Simulation summary

HfAl (space group P-6m2) | GGA-PBEsol | density of states N(E) averaged over approximately EF ± 0.2 eV: 1.054 states/eV per atom | mean carrier speed at the Fermi energy: 3.752 10⁵ m/s
Co2AuCu3Sn6 (space group P312) | GGA-PBEsol | V/N: 18.3 Å^3/atom
Cu (space group I4/mmm) | GGA-PBEsol | V/N: 11.5 Å^3/atom; vs lab value: Cu (Fm-3m): volume 11.58 Å³/atom (diffraction)
Sn3MgO4 (space group R3m) | DFT-LDA | mh* (harmonic average over directions): 0.487 m_0